Simulation summary

We ran PET-OMat-S (machine-learned potential) on hexagonal diamond (C) (-4.5% biaxial strain in the (10-10) plane) and found that its volume is 5.3 Å³ per atom. In experiments on unstrained C (P63/mmc), the volume is 5.66 Å³/atom (diffraction).
When InCo4Fe2Si [R-3m, rhombohedral] (+3% biaxial strain in the (0001) plane, other dimensions held) is calculated with PBE (remark: doubtful), the N(E) within ~0.2 eV of EF is 0.339 states/eV per atom and the near-EF spin polarization is 12.13 %.
When ordered Sn0.25Si0.75 [R3m, rhombohedral] (+1.5% uniaxial strain along [11-20], other dimensions held) is calculated with AM05, the lowest zone-center optical phonon frequency (negative if imaginary) is 77.76 cm-1.
We ran PBE on Hg2Pr [P6/mmm, hexagonal] (remark: not the ground state; doubtful) and found that its N(E) within ~0.2 eV of EF is 2.950 states/eV per atom, its ⟨vF⟩ is 0.967 10⁵ m/s and its near-EF spin polarization is 84.30 %.
When Nb3S4 [P63/m, hexagonal] is calculated with PBEsol, the volume is 18.8 Å³ per atom.
When Zr2CN [P4/mmm, tetragonal] (+1.5% uniaxial strain along [001]) is calculated with PBEsol, the lowest zone-center optical phonon frequency (negative if imaginary) is 211.0 cm-1.
When cubic perovskite CoSrO3 (no spin) is calculated with AM05 (remark: doubtful: it includes the strain energy of another functional's geometry), the total energy with respect to the ferromagnetically initialised solution is 428.0 meV per Co atom.
We ran PBEsol on IrSi [P213, cubic] and found that its bulk modulus K is 273 GPa.
We ran PBEsol on ScSi2TaO8 [I-4m2, tetragonal] and found that its volume is 10.4 Å³ per atom.
When Sn3SSe5 [P3m1, trigonal] is calculated with rev-vdW-DF2, the formation energy per atom is -0.36 eV/atom.
When BiAgPI [R3m, rhombohedral] is calculated with PBE+D3(BJ), the a-axis length is 4.081 Å, the c lattice constant is 21.66 Å, the density is 7.571 g/cm3 and the average nearest-neighbor distance is 2.814 Å.
We ran PBE+D3(BJ) on ordered MoSe1.25Te0.75 [Pm, monoclinic] (-1.5% biaxial strain in the (001) plane, other dimensions held) (remark: doubtful) and found that its static εr is 17.0.
We ran LDA on FeAuO2 [C2/m, monoclinic] and found that its magnetic moment is 0.00 μ_B/atom.
We ran PBE on ordered GaP0.25As0.75 [Amm2, orthorhombic] (+1.2% uniaxial strain along [100]) and found that its first-shell P bond distance (max.) is 2.443 Å and its mean lateral strain ε_lat is -0.258 %.
When InScS2Te [Imm2, orthorhombic] is calculated with PBEsol (remark: doubtful), the CBM effective mass is 0.72 m₀.
We ran SevenNet-l3i5 (machine-learned potential) on CsP4F13 [I-4] (remark: without LO-TO splitting) and found that its highest optical phonon frequency at Γ is 788 cm-1.
When NaCl-type LaTe (+0.75% biaxial strain in the (110) plane) is calculated with r2SCAN+rVV10, the N(E) within ~0.2 eV of EF is 0.688 states/eV per atom and the ⟨vF⟩ is 6.543 10⁵ m/s.
When Sn4Ni3Pd [Pm, monoclinic] is calculated with PBEsol, the volume is 17.0 Å³ per atom.
We ran r²SCAN on ordered Ge0.5Sn0.5C [R3m, rhombohedral] and found that its computed bandgap is 0.00 eV.
We ran HSE06@PBE on NaK5Te3 [P-62m, hexagonal] and found that its computed min. direct gap is 1.763 eV.
We ran WC on an ultrathin sheet of NiO (on the lattice of CuO) and found that its vacuum work function is 5.00 eV.
We ran rev-vdW-DF2 on ZnGeO2 [P4/nmm, tetragonal] and found that its density is 5.184 g/cm3, its average nearest-neighbor distance is 2.025 Å, its a-axis length is 3.798 Å, its c lattice constant is 7.551 Å and its ⟨dNN⟩ (Zn site, 4-fold coordination) is 1.987 Å.
We ran PBE+D3(BJ) on TaNb2VO10 [Pm] and found that its formation energy per atom is -2.56 eV/atom.
When ScRu3Fe3P4 [P-6m2] is calculated with PBE, the magnetic moment is 0.00 μ_B/atom.
We ran PET-MAD-S 1.6 (machine-learned potential) on a sheet of ZrAsBr (+1% biaxial strain in its plane) and found that its strain energy per atom is 1.589 meV/atom and its average in-plane stress (tensile positive) is 0.587 N/m.
We ran PBEsol on Cu3V2Sb4 [P63/mmc] (-2.25% uniaxial strain along [1-100], other dimensions held) and found that its N(E) within ~0.4 eV of EF is 0.445 states/eV per atom, its strain energy per atom is 6.440 meV/atom and its uniaxial stress (tension positive) is -5.011 GPa.
We ran r²SCAN on V2CrKO7 [P2/c, monoclinic] and found that its maximum site-projected spin moment is 2.830 μB.
We ran MACE-MPA-0 (machine-learned potential) on GeSi5N8 [Pm] (+1.2% uniaxial strain along [001]) and found that its strain energy per atom is 1.512 meV/atom and its uniaxial stress (tension positive) is 3.751 GPa.
We ran PET-OMat-S (machine-learned potential) on CuZnSi2 [Pmn21, orthorhombic] and found that its lowest zone-center optical phonon frequency (negative if imaginary) is 51.89 cm-1.
When Cu4Zr3Si2 [P-62m, hexagonal] (on the lattice of Zr3Cu4Ge2) is calculated with PBE, the N(E) within ~0.2 eV of EF is 0.391 states/eV per atom.
We ran MACE-MPA-0 (machine-learned potential) on Pb3GeSn2 [Cm, monoclinic] (remark: without LO-TO splitting) and found that its highest optical phonon frequency at Γ is 178 cm-1.
When AgIn [P4/mmm] (started as Cmmm) is calculated with r²SCAN, the N(E) within ~0.2 eV of EF is 0.327 states/eV per atom, the ⟨vF⟩ is 13.32 10⁵ m/s and the total-energy difference E − E_P4/mmm is -0.88 meV/atom.